DFT results

GeSc2Se4 (space group R3m)
functional: HSE03
theoretical direct band gap: 1.213 eV

potassium hydrosulfide (space group P2_1/m), +2.4% biaxial strain parallel to (001)
functional: BEEF-vdW
theoretical direct band gap: 3.268 eV

RbMgAs3O6 (space group R3)
functional: HSE06
theoretical direct band gap: 4.998 eV

GeSi5C2 (space group Pmm2), +3.6% axial strain along [100] at fixed cross-section
functional: HSE06
remark: doubtful
theoretical direct band gap: 0.210 eV

SiO2 (space group Ibam), -2.4% uniaxial strain along [100]
functional: rMGGAC
theoretical direct band gap: 7.168 eV
experiment: unstrained SiO2 (P42/mnm): optical gap = 8.75 eV (single crystal, 290 K, optical absorption threshold)

TiRhSb (space group F-43m), constrained to the TiRhBi lattice
functional: LDA
theoretical direct band gap: 1.579 eV

ScInN2 (space group P-4m2)
functional: sX-LDA
theoretical direct band gap: 2.464 eV

Cs2TiF4Cl2 (space group C2/m), under 3 GPa pressure
functional: vdW-DF-cx
theoretical direct band gap: 3.209 eV

MgHgC4N4S4 (space group I-4)
functional: HSE06
theoretical direct band gap: 3.926 eV

SrMg3S4 (space group P4/mmm)
functional: DD-RSH-CAM
theoretical direct band gap: 3.651 eV

Ba3Ti2O7 (space group Fmm2), -1.5% strain applied along the [010] axis
functional: PBEsol+U
theoretical direct band gap: 3.066 eV

ZrMo2Se8 (space group P-3m1)
functional: SCAN0
theoretical direct band gap: 1.449 eV

MgCd3S3Se (space group P3m1), -2.4% biaxial strain parallel to (0001)
functional: SCAN0
theoretical direct band gap: 2.790 eV

antiperovskite Ca3SnO (space group Pm-3m), +2.25% biaxial strain parallel to (110)
functional: r²SCAN0
theoretical direct band gap: 1.194 eV
total energy per atom referenced to zero strain: 10.25 meV/atom
average in-plane stress (tensile positive): 3.149 GPa

RbZnAs (space group P6_3/mmc)
functional: HSE06
theoretical direct band gap: 0.969 eV

CaV2O6 (space group C2/m), -0.5% uniaxial strain along [001]
functional: rev-vdW-DF2
theoretical direct band gap: 2.657 eV

K2HSBr (space group P21/m)
functional: revTPSS
theoretical direct band gap: 3.869 eV

Mg3HgS4 (space group P-43m)
functional: HSE06
theoretical direct band gap: 2.996 eV

BaSrSe2O6 (space group R-3)
functional: r2SCAN
theoretical direct band gap: 4.989 eV

RbNa2BN2 (space group I4/mmm), constrained to the KNa2BN2 lattice
functional: HSE06
theoretical direct band gap: 3.933 eV

hexagonal barium bromide, -3% strain applied along the [1-100] axis
functional: QSGW
theoretical direct band gap: 6.674 eV

chalcopyrite ZnGeAs2 (space group I-42d), at 2 GPa
functional: HSE06
theoretical direct band gap: 1.164 eV
experiment: ZnGeAs2 (I-42d) at ambient pressure: band gap = 1.15 eV

chalcostibite copper antimony disulfide, -1.5% strain applied along the [100] axis
functional: DD-r²SCANH
theoretical direct band gap: 1.464 eV
experiment: unstrained CuSbS2 (Pnma): smallest direct gap = 1.6 eV (300 K, optical absorption)

HgSnS (space group Pmn2_1)
functional: HSE06
theoretical direct band gap: 1.255 eV

Pb2SSe (space group C2/m), -1% biaxial strain parallel to (001)
functional: HSE12s
theoretical direct band gap: 0.668 eV
total energy per atom referenced to zero strain: 1.902 meV/atom
average in-plane stress (tensile positive): -1.108 GPa
experiment: unstrained PbS0.5Se0.5 (alloy, Fm-3m): band gap = 0.33 eV (300 K)

Li2BaSrSb2 (space group P-4m2)
functional: DD-r²SCANH
theoretical direct band gap: 2.535 eV

wurtzite InP (space group P63mc), -3% biaxial strain in the (10-10) plane
functional: mBJ
theoretical direct band gap: 1.661 eV
experiment: InP (P63mc): band gap = 1.42 eV (nanostructure, 300 K, photoluminescence)

B3 aluminum arsenide
functional: WC
theoretical direct band gap: 1.866 eV
experiment: smallest direct gap = 3.03 eV (zincblende, 300 K, excitonic gap, photoluminescence)

Cd3ZnSe4 (space group R3m), under 3 GPa pressure
functional: PBEsol
theoretical direct band gap: 0.612 eV

Ag3SbO4 (space group P-43n), -1% uniaxial strain along [110]
functional: HSE12
remark: doubtful
theoretical direct band gap: 1.312 eV

bismuth phosphate (space group Cmcm)
functional: HSE06
theoretical direct band gap: 5.466 eV

LiCuGa2Se4 (space group I-4), +1.5% strain applied along the [110] axis
functional: HISS
theoretical direct band gap: 2.530 eV